EuMo6S8 (R-3): theory against experiment

Volume
- calculated, r2SCAN meta-GGA: 18.86 Å³/atom
- calculated, DFT (PBE): 18.82 Å³/atom
- measured: 18.62 Å³/atom (112 K, diffraction)